Experimentally, BaLa2PtO5 (P4/mbm) has a volume of 15.73 Å³/atom (diffraction).
Task: estimate the r2SCAN result for BaLa2PtO5 [P4/mbm, No. 127].
Answer: mean atomic volume 15.8 Å^3/atom